{"compound": "As2 Cl2 Ge1 Si1", "space_group": "C2", "system": "+2.25% biaxial strain in the (001) plane", "method": "LDA", "volume [Å³/atom]": 27}
{"compound": "Nb1 Se8 W3", "space_group": "Imm2", "system": "+1% biaxial strain in the (010) plane", "method": "LDA", "remark": "doubtful", "density of states within about 0.4 eV of the Fermi level [states/eV per atom]": 0.260}
{"compound": "Ca1 Mn2 Pb2", "space_group": "I4/mmm", "method": "vdW-DF2", "remark": "not the ground state; doubtful: it includes the strain energy of another functional's geometry", "formation energy [eV/atom]": 0.2}
{"compound": "bromine(III) fluoride", "space_group": "Cmc21", "system": "+1% uniaxial strain along [001]", "method": "PBEsol+D3", "hole mass (harmonic mean over directions) [m_e]": 1.782}
{"compound": "LN", "space_group": "P4mm", "method": "GGA-PBEsol", "volume [Å³/atom]": 12, "measured": "LiNbO3 (R3c): volume = 10.63 Å³/atom (293 K, diffraction)"}
{"compound": "zinc-blende GaN", "space_group": "F-43m", "method": "GGA-PBEsol", "mean electronic relative permittivity": 5.966, "long-wavelength refractive index (mean over directions)": 2.443, "birefringence (extraordinary less ordinary index)": 0.000, "measured": "electronic permittivity = 5.35 (zinc blende, single crystal, 300 K), refractive index = 2.5 (zincblende, at 413 nm)"}
{"compound": "Al1 B1 N2", "space_group": "P-6m2", "method": "GW (G0W0 from PBE)", "calculated band gap [eV]": 4.1}
{"compound": "Cu1 Ni1", "space_group": "C2/m", "system": "+1.2% shear strain between [001] and [010]", "method": "GGA-PBE", "net magnetic moment [μB/atom]": 0.1}
{"compound": "As1 In1 P1 Sb1", "space_group": "Pmm2", "system": "+0.75% biaxial strain in the (010) plane", "method": "GGA-PBEsol", "volume [Å³/atom]": 23}
{"compound": "Al5 As3 Sb2", "space_group": "Imm2", "method": "SevenNet-0 (machine-learned potential)", "shear modulus (Hill average) [GPa]": 24.50, "Young's modulus (Hill average) [GPa]": 64.53}
{"compound": "Al4 As7 In4 Sb1", "space_group": "Pm", "system": "+1% biaxial strain in the (001) plane, other dimensions held", "method": "HSE06@PBE", "calculated smallest direct gap [eV]": 0.795}
{"compound": "Au1 Na3", "space_group": "Fm-3m", "method": "GGA-PBEsol", "density of states within about 0.2 eV of the Fermi level [states/eV per atom]": 0.283, "mean Fermi velocity [10⁵ m/s]": 8.072, "shear modulus (Hill average) [GPa]": 7.45, "Young's modulus (Hill average) [GPa]": 20.06, "elastic constant C11 [GPa]": 24.30, "elastic constant C12 [GPa]": 20.59}
{"compound": "Nb1 O8 P1 Pb3", "space_group": "R3m", "method": "vdW-DF-cx", "mean electron effective mass [m_e]": 0.65}
{"compound": "FeB-type MnB", "space_group": "Pnma", "system": "no spin", "method": "GGA-PBEsol", "calculated band gap [eV]": 0.0, "measured": "MnB (Pnma): band gap = 0 eV (a metal, no gap)"}
{"compound": "GaAlP2", "space_group": "P3m1", "system": "-1.6% uniaxial strain along [0001]", "method": "PET-MAD-S 1.6 (machine-learned potential)", "lowest optical phonon at the zone centre (negative if imaginary) [cm⁻¹]": 95.60}
{"compound": "Fe1 Mn1 Ni4 Pd2", "space_group": "P-4m2", "method": "GGA-PBE", "density [g/cm³]": 9.234, "mean distance to the nearest neighbour [Å]": 2.590, "lattice constant a [Å]": 3.685, "lattice constant c [Å]": 7.396, "mean distance from the Pd site to its 12 nearest neighbours [Å]": 2.609}
{"compound": "Ge9 Si1", "space_group": "Imm2", "method": "LDA", "formation energy [eV/atom]": 0.0}
{"compound": "Ba2 La1 Nb1 O6", "space_group": "C2/m", "system": "-3% biaxial strain in the (001) plane, other dimensions held", "method": "GGA-PBEsol", "energy relative to the unstrained cell [meV/atom]": 27.15, "mean in-plane stress, positive in tension [GPa]": -9.457}
{"compound": "stannic oxide", "space_group": "P3121", "method": "PW91", "volume [Å³/atom]": 18, "measured": "SnO2 (P42/mnm): volume = 11.91 Å³/atom (diffraction)"}
{"compound": "S1 Se3 W2", "space_group": "Pm", "method": "GFN1-xTB (tight binding)", "calculated band gap [eV]": 1.4}
{"compound": "BaAl2ZrO6", "space_group": "P4/mmm", "system": "at 5 GPa", "method": "HSE06@PBE", "calculated band gap [eV]": 3.6}
{"compound": "N4 P1 Sc5", "space_group": "R-3m", "system": "+4.5% biaxial strain in the (11-20) plane", "method": "r²SCAN", "density of states within about 0.2 eV of the Fermi level [states/eV per atom]": 0.156}
{"compound": "Nb1 S8 W3", "space_group": "P-6m2", "system": "+1.2% biaxial strain in the (0001) plane", "method": "PBE+D3(BJ)", "lattice constant a [Å]": 3.226, "lattice constant c [Å]": 24.00, "density [g/cm³]": 6.914, "mean distance to the nearest neighbour [Å]": 2.429, "shortest distance from Nb to its first shell of neighbours [Å]": 2.449, "longest distance from Nb to its first shell of neighbours [Å]": 2.449}
{"compound": "Mo1 O6 W1", "space_group": "P4/mmm", "system": "+1% biaxial strain in the (001) plane", "method": "GGA-PBEsol", "energy relative to the unstrained cell [meV/atom]": 5.588, "mean in-plane stress, positive in tension [GPa]": 6.264}